{"compound": "Sc3NbO", "space_group": "Pm-3m", "method": "r2SCAN", "net magnetic moment [μB/atom]": 0.2}
{"compound": "CsNi12Ge4Te8", "space_group": "P-6m2", "method": "r2SCAN+rVV10", "net magnetic moment [μB/atom]": 0.0}
{"compound": "GaVI2Br", "space_group": "Cmcm", "method": "r2SCAN+rVV10", "remark": "the magnetic order is undecided", "net magnetic moment [μB/atom]": 0.6}
{"compound": "ScHf3Pt4Ge4", "space_group": "P-43m", "method": "r2SCAN", "net magnetic moment [μB/atom]": 0.0}
{"compound": "La7In3O2", "space_group": "Cmmm", "method": "r2SCAN", "net magnetic moment [μB/atom]": 0.0}
{"compound": "GaSbO3", "space_group": "R-3", "method": "rev-vdW-DF2", "net magnetic moment [μB/atom]": 0.0}
{"compound": "Sr16Ca7NiTiW7O48", "space_group": "P1", "method": "r2SCANh", "net magnetic moment [μB/atom]": 0.0}
{"compound": "ZrSiBi", "space_group": "P4/nmm", "method": "r2SCAN+rVV10", "net magnetic moment [μB/atom]": 0.0}
{"compound": "FePd", "space_group": "P-3m1", "method": "r2SCAN", "net magnetic moment [μB/atom]": 1.7, "experiment": "Fe0.5Pd0.5 (alloy, Fm-3m): saturation moment per atom 1.604 μB"}
{"compound": "Ta4O5", "space_group": "Cmmm", "method": "r2SCAN", "net magnetic moment [μB/atom]": 0.0}
{"compound": "CuAlS2", "space_group": "Pna21", "method": "r2SCAN+rVV10", "net magnetic moment [μB/atom]": 0.0}
{"compound": "LaY7N8", "space_group": "Fm-3m", "method": "r2SCAN", "net magnetic moment [μB/atom]": 0.0}
{"compound": "Ti5Rh8Ga3", "space_group": "Cm", "method": "r2SCAN", "remark": "the magnetic order is undecided", "net magnetic moment [μB/atom]": 0.0}
{"compound": "Ba4MnO6", "space_group": "I4/mmm", "method": "r2SCAN", "net magnetic moment [μB/atom]": 0.0}
{"compound": "cinnabar-type HgSe", "space_group": "P3121", "method": "r2SCAN", "net magnetic moment [μB/atom]": 0.0}
{"compound": "Fe4As2O9", "space_group": "P321", "method": "r2SCAN+U", "net magnetic moment [μB/atom]": 0.0}